Simulation summary

Q: What does HSEsol give for a freestanding sheet of Al6 S1 Se5?
A: The calculated lowest direct bandgap is 2.752 eV.

Task: estimate the r2SCAN meta-GGA result for the scandium gallium nitride ScGaN2 (P3m1, #156) (lattice fixed to that of InGaN2).
Answer: calculated lowest direct bandgap 2.471 eV

Task: estimate the LDA+U result for Ge3 Mg1 O4 (I4mm, #107).
Answer: calculated lowest direct bandgap 1.857 eV

Task: estimate the PBE+D4 result for Br6 Cu1 Rb2 Sb1 (P-3m1, #164) (lattice fixed to that of Rb2CuSbCl6).
Answer: calculated lowest direct bandgap 1.075 eV

Q: What does B3LYP give for rock salt magnesium sulfide (+2% isotropic strain within the (001) plane)?
A: The calculated lowest direct bandgap is 5.130 eV.

Task: estimate the DFT-LDA result for In2 S1 Se1 (P-6m2, #187).
Answer: calculated lowest direct bandgap 0.357 eV

Q: What does GW (G0W0@PBE) give for Ga2AlN3 (I-4m2)?
A: The calculated lowest direct bandgap is 3.813 eV.
Measurements on Ga2AlN3 (alloy, P63mc) find a band gap of 4.09 eV (film, photoluminescence peak).

Q: What does GLLB-SC give for a freestanding sheet of Bi4 O3 Se3?
A: The calculated lowest direct bandgap is 1.816 eV.

Q: What does HSE06@PBE give for F2 Ge1 N2 Si1 (Cmmm, #65) (under 4.5 GPa)?
A: The calculated lowest direct bandgap is 3.015 eV.

Q: What does HSE06@PBE give for As1 Au1 F4 (Cmmm, #65)?
A: The calculated lowest direct bandgap is 2.466 eV.

Q: What does DFT (PBE) give for ZnSnO3 (R32) (-1.2% biaxial strain in the (0001) plane)?
A: The calculated lowest direct bandgap is 1.134 eV.
Experimentally, unstrained ZnSnO3 (R-3) has a band gap of 3.7 eV (powder, optical absorption).

Q: What does PW91 give for Mg3 S2 Se1 (P-3m1, #164)?
A: The calculated lowest direct bandgap is 3.101 eV.

Task: estimate the GW (G0W0@PBE) result for the potassium sodium oxide KNaO (F-43m, #216) (under 20 GPa).
Answer: calculated lowest direct bandgap 5.210 eV

Task: estimate the DFT (PBE) result for Ge1 Pb3 Se3 Te1 (Cm, #8).
Answer: calculated lowest direct bandgap 0.240 eV

Q: What does HSE06@PBE give for the gallium aluminum antimonide Ga7AlSb8 (Pmm2, #25) (-0.8% isotropic strain within the (001) plane)?
A: The calculated lowest direct bandgap is 0.877 eV.

Q: What does HSE06+D3(BJ)-ATM give for the barium strontium hafnium oxide BaSrHf2O6 (Imm2, #44) (under 10 GPa)?
A: The calculated lowest direct bandgap is 5.652 eV.

Q: What does HSE03 give for HgSnS2 (P-6m2)?
A: The calculated lowest direct bandgap is 0.531 eV.

Task: estimate the PBE+D3(BJ) result for Ga2AlAs3 (Imm2) (+1.5% biaxial strain in the (001) plane, other dimensions held).
Answer: calculated lowest direct bandgap 0.686 eV

Q: What does RPBE give for the cadmium zinc selenide Cd2ZnSe3 (I-4m2, #119)?
A: The calculated lowest direct bandgap is 0.687 eV.
Measurements on Cd2ZnSe3 (alloy, P63mc) find a band gap of 1.99 eV (295 K, photoluminescence).

Q: What does HSE06 hybrid DFT give for TiSiC2 (P-4m2)?
A: The calculated lowest direct bandgap is 1.621 eV.

Task: estimate the PBE0 result for Cl3 Mg3 P1 (Pm-3m, #221).
Answer: calculated lowest direct bandgap 4.064 eV

Task: estimate the r2SCAN+SOC result for tetragonal Ruddlesden-Popper Sr3Hf2O7.
Answer: calculated lowest direct bandgap 4.344 eV

Task: estimate the HSE06 hybrid DFT result for orthorhombic calcium chloride (Pnnm, #58).
Answer: calculated lowest direct bandgap 6.882 eV
Measurements on CaCl2 (Pnnm) find a band gap of 10.5 eV (single crystal, XPS and quantum yield).

Task: estimate the DFT (PBEsol) result for Al1 As1 Ga1 Sb1 (Pmm2, #25) (remark: doubtful: the gap is so narrow that the bands may be crossed or inverted).
Answer: calculated lowest direct bandgap 0.263 eV

Q: What does rSCAN give for the tin titanium zirconium oxide Sn2TiZrO6 (P4/mmm, #123)?
A: The calculated lowest direct bandgap is 1.931 eV.

Q: What does HSE06@PBE give for the cadmium tin oxide CdSnO2 (P4mm, #99) (under 4.5 GPa)?
A: The calculated lowest direct bandgap is 1.705 eV.

Task: estimate the DFT (PBE) result for Br2 Cl4 Cs1 Rb1 Sn1 (I-4m2, #119) (+4.5% [100]/[001] shear strain).
Answer: calculated lowest direct bandgap 2.021 eV

Task: estimate the DFT-LDA result for InGa6AlN8 (Pm) (+1% biaxial strain in the (010) plane).
Answer: calculated lowest direct bandgap 1.335 eV

Task: estimate the DFT (PBEsol) result for the gallium aluminum antimonide GaAlSb2 (Pm, #6) (uniaxial strain ε = -1.6% along [010]).
Answer: calculated lowest direct bandgap 0.393 eV

Q: What does GW (G0W0@PBEsol) give for C6 Si5 Sn1 (P3m1, #156)?
A: The calculated lowest direct bandgap is 3.249 eV.

Q: What does GFN1-xTB (tight binding) give for B3 Ga1 P4 (P-43m, #215)?
A: The calculated lowest direct bandgap is 0.161 eV.

Q: What does HSE06 hybrid DFT give for lead sulfide (Fm-3m, #225) (lattice fixed to that of PbSe)?
A: The calculated lowest direct bandgap is 1.165 eV.
In the lab, unstrained PbS (rocksalt, Fm-3m) shows a smallest direct gap of 0.41 eV (300 K, direct).